Calculated properties

Calculations on Ta3WMo [No. 12] with PBEsol yield an atomic volume of 17 Å^3/atom.
Calculations on PbO [No. 129] with SevenNet-0+D3(BJ) (machine-learned potential) (remark: doubtful: it relaxed to a cell whose proportions differ from the given one's by over 8%) yield an atomic volume of 20 Å^3/atom. Measurements on PbO (P4/nmm) find a volume of 19.83 Å³/atom (295 K, diffraction).